| compound | space group | system | observed | method | remark | result |
|---|---|---|---|---|---|---|
| monoclinic C4H6N6O3 | C2/c | -2.4% isotropic strain within the (001) plane | unstrained C4H6N6O3 (C2/c): volume 9.76 Å³/atom (100 K, diffraction) | HSE06+D3 | - | V/N 9.6 Å^3/atom |
| monoclinic Co2V3 | C2/c | keeping the Mn3Co2 lattice | - | r2SCAN | - | DOS within ~0.2 eV of E_F 1.054 states/eV per atom |
| NiPSiO | Pmc21 | - | - | HSE06 | - | computed VBM–CBM gap 0.00 eV |
| inverse perovskite SnCa3O | - | - | - | HSE12s | doubtful | computed VBM–CBM gap 0.40 eV |